Simulation summary

Se₂TeZr in Pm | r2SCAN+rVV10 | shear modulus 15 GPa | Young's modulus 39 GPa
AuIrMg₂Sb₂ in P4̄m2 | r2SCAN+rVV10 | shear modulus 38 GPa | Young's modulus 102 GPa
AlO₆Ta₃ in P6₃22 | r2SCAN | shear modulus 141 GPa | Young's modulus 341 GPa
O₁₂Pt₃Sb₂Tl₂ in C2/m | r2SCAN+rVV10 | shear modulus 25 GPa | Young's modulus 65 GPa
Pt2TiO6 in Pmn21 | r2SCAN+U | shear modulus 104 GPa | Young's modulus 273 GPa
F₁₁H₄O₁₅Tm₁₅ in P3m1 | r2SCAN | shear modulus 74 GPa | Young's modulus 192 GPa
BaCa₂Te₃ in P3̄m1 | r2SCAN | shear modulus 22 GPa | Young's modulus 56 GPa
Al₆Cu₃Y₂Zn₈ in R3̄m | PBEsol | shear modulus 68 GPa | Young's modulus 168 GPa
nickel(IV) oxide (NiO₂) in Pa3̄ | r2SCAN+U | shear modulus 98 GPa | Young's modulus 250 GPa
ordered Hf₀.₂Ti₀.₈N in I4/m | r2SCAN | shear modulus 180 GPa | Young's modulus 447 GPa; vs measured: Hf0.2Ti0.8N (alloy, Fm-3m): Young's modulus 447 GPa (film, Berkovich nanoindentation)
Lu5BiPtSn5O21 in P-3m1 | r2SCAN | shear modulus 102 GPa | Young's modulus 260 GPa
BiMnO₅Ti in Pbam | r2SCAN+U | shear modulus 68 GPa | Young's modulus 173 GPa
KNa₈O₃S₉V₃ in P2₁ | PBEsol | shear modulus 11 GPa | Young's modulus 30 GPa
AlAs₄B₂Ga in I4̄ | r2SCAN | shear modulus 74 GPa | Young's modulus 179 GPa
S₃SbTl₃ in R3m | r2SCAN+rVV10 | shear modulus 11 GPa | Young's modulus 29 GPa
BaCu2As4 in I4/mmm | r2SCAN+rVV10 | shear modulus 16 GPa | Young's modulus 44 GPa
niobium subnitride (Nb₂N) in P3̄m1 | r2SCAN | shear modulus 113 GPa | Young's modulus 293 GPa
Al₂NPtZr₃ in Fd3̄m | PBEsol | shear modulus 116 GPa | Young's modulus 286 GPa
copper(II) niobate (CuNb₂O₆) in P222 | r2SCAN+U | shear modulus 73 GPa | Young's modulus 191 GPa
Rh3Sn2Bi in P6/mmm | r2SCAN | shear modulus 75 GPa | Young's modulus 190 GPa
CuGaSeTe in Pmm2 | r2SCAN | shear modulus 29 GPa | Young's modulus 75 GPa
alpha-stannous selenide | r2SCAN | shear modulus 16 GPa | Young's modulus 39 GPa; vs measured: shear modulus 16 GPa (α), Young's modulus 39 GPa (α)
NTaV in P4/nmm | r2SCAN | shear modulus 162 GPa | Young's modulus 411 GPa
Ba₃Mo₂O₈ in C2/c | r2SCAN+U | shear modulus 27 GPa | Young's modulus 69 GPa